Simulation summary

hexagonal HfN (space group #194); PBE; E_f -1.73 eV atom⁻¹ [lab value: HfN (cubic, Fm-3m): formation enthalpy = -88.24 kcal/mol]
orthorhombic Co3Pt2Cu3Al8 (space group #25); MACE-MPA-0 (machine-learned potential); E_f -0.55 eV atom⁻¹
tetragonal ordered ZrGe0.5Si0.5O4 (space group #82); PBEsol; E_f -2.95 eV atom⁻¹
spinel MgRh2O4; PBEsol; E_f -1.26 eV atom⁻¹
C14 ZrMn2; PBE (remark: doubtful: it includes the strain energy of another functional's geometry); E_f -0.20 eV atom⁻¹ [lab value: formation enthalpy = -66.6 kJ/mol, or -0.2301 eV/atom (high-temperature drop calorimetry)]
rhombohedral Zr2PtNiSn2 (space group #160); PBE; E_f -0.84 eV atom⁻¹
orthorhombic NaMgVO4 (space group #63); PW91 (remark: doubtful: it includes the strain energy of another functional's geometry); E_f -2.47 eV atom⁻¹
orthorhombic TaVTi2O8 (space group #71); BLYP; E_f -3.13 eV atom⁻¹
CaZnHf2O4F4 (space group Cm); PBEsol; E_f -3.27 eV atom⁻¹
monoclinic YSc3In2P2N4 (space group #12); MACE-MPA-0 (machine-learned potential); E_f -0.91 eV atom⁻¹
cubic CdO (space group #225); r2SCAN; E_f -1.26 eV atom⁻¹ [lab value: formation enthalpy = -258.2 kJ/mol, or -1.338 eV/atom (monteponite)]
monoclinic ordered Hf0.5Ti0.5GeSi (space group #5); MACE-MPA-0 (machine-learned potential); E_f -0.42 eV atom⁻¹
PtS2 (space group Pnnm); SevenNet-0 (machine-learned potential) (remark: doubtful: it relaxed to a cell whose proportions differ from the given one's by over 8%); E_f -0.25 eV atom⁻¹ [lab value: PtS2 (P-3m1): formation enthalpy = -108.8 kJ/mol]
rhombohedral GeSb2Se4 (space group #160); r2SCAN+rVV10 (remark: doubtful: it includes the strain energy of another functional's geometry); E_f -0.23 eV atom⁻¹
tetragonal CoNiSi4 (space group #123); PBEsol; E_f -0.54 eV atom⁻¹
Janus PtSSe (space group P3m1); MACE-MPA-0 (machine-learned potential) (remark: doubtful: it includes the strain energy of another functional's geometry); E_f -0.31 eV atom⁻¹